DFT results

Within r2SCAN+rVV10, LaPd2Te2 (space group Pnma) is found to have a magnetic moment per atom of 0.00 μB per atom.
Within RPBE, the (100) surface plane of arsenopyrite-type RhSb₂ (slab: large) is found to have a C adsorption energy (RPBE) of 4.16 eV, an O adsorption energy (RPBE) of 1.14 eV and a ΔE_C* − ΔE_O* (RPBE) of 3.02 eV.
Within DD-r2SCANH with spin-orbit coupling, perovskite CaSnO₃ is found to have a calculated energy gap of 5.39 eV. As measured, it has an optical gap of 4.44 eV (perovskite).
Ba₆Mo₃SeO₁₈ (space group #146) was studied in hybrid DFT (HSE06), where its calculated band-gap energy (incl. SOC) equals 4.32 eV, its ρ equals 5.94 g/cm³ and its energy above the convex hull of competing phases equals 51 meV per atom.
perovskite CaMoO₃ was studied in r2SCAN+U, where its atomic volume equals 12.0 Å³/atom. Experimentally, it has a volume of 11.84 Å³/atom (diffraction).
Within DFT (r2SCAN), the (010) surface plane of Ge₅Te₆ (space group #12) is found to have a surface energy σ of 0.08 J/m^2.
Within hybrid DFT (HSE06), Gd₈Lu₇RhO₂₄ (space group #2) is found to have a calculated energy gap of 3.97 eV.
The (114) surface of Ca3Cu4Sn4 (space group Immm) was studied in DFT (r2SCAN), where its surface energy σ equals 0.82 J/m^2.
MgPd5Te (space group P4/mmm) was studied in DFT (r2SCAN), where its ρ equals 9.56 g/cm³, its energy above the convex hull of competing phases equals -46 meV per atom, its cohesive energy of the solid equals 3.96 eV per atom and its DOS(EF) equals 0.31 per eV per atom.
Na2WO4 (space group Fd-3m) was studied in hybrid DFT (HSE06), where its calculated direct band gap equals 6.76 eV.
Within hybrid DFT (HSE06), Zn₄Cr₃Sb(P₂O₇)₄ (space group #1) is found to have an atomic volume of 12.6 Å³/atom.
Pd₂₀Te₇ (space group #148) was studied in DFT (r2SCAN), where its ρ equals 10.80 g/cm³, its energy above the convex hull of competing phases equals 0 meV per atom, its cohesive energy of the solid equals 3.91 eV per atom and its DOS(EF) equals 0.47 per eV per atom.
The (023) surface of Hf4ZnN2 (space group Cmcm) was studied in DFT (r2SCAN), where its work function Φ equals 3.52 eV.
Within r2SCANh, Hg₈Zn₃FeTe₁₂ (space group #1) is found to have a calculated energy gap of 0.84 eV.
Ta₆ReAu (space group #123) was studied in r2SCAN+rVV10, where its magnetic moment per atom equals 0.00 μB per atom.
Within RPBE, the (10-10) surface of Sc5Sb3S (space group P63/mcm) (slab: large) is found to have an O adsorption energy (RPBE) of -2.95 eV.
La₂C₂F (space group #15) was studied in DFT (r2SCAN), where its ρ equals 5.54 g/cm³, its energy above the convex hull of competing phases equals 3 meV per atom, its cohesive energy of the solid equals 6.25 eV per atom and its DOS(EF) equals 0.23 per eV per atom.
Within DFT (r2SCAN), AlI3Cl6 (space group C2/c) is found to have a ΔHf of -0.85 eV per atom.
Within G0W0 with spin-orbit coupling, HgCd4Te5 (space group I-4) is found to have a calculated energy gap of 1.12 eV. In the lab, HgCd4Te5 (alloy, F-43m) shows a band gap of 1.05 eV (300 K, optical transmission).
Within r2SCAN+rVV10, CdIn₄Sb₄S (space group #8) is found to have a ρ of 5.55 g/cm³, an energy above the convex hull of competing phases of 35 meV per atom and a cohesive energy of the solid of 2.90 eV per atom.
Within DFT (r2SCAN), Ta2Pd5Pt5 (space group C2/m) is found to have a ΔHf of -0.54 eV per atom.
The point defect Clᵢ in Ti₅VC₆ (space group #12) was studied in DFT (r2SCAN) (remark: with one C atom pushed out of its site, with the framework broken), where its Eb of one added Cl atom equals -3.42 eV.
ilmenite CdTiO3 (space group R-3) was studied in a fit to the RPA's screening (on r2SCAN's bands), where its screening wavenumber equals 1.44 Å⁻¹.
The (100) surface of ScFe4Al8 (space group I4/mmm) was studied in DFT (r2SCAN), where its surface energy σ equals 1.69 J/m^2.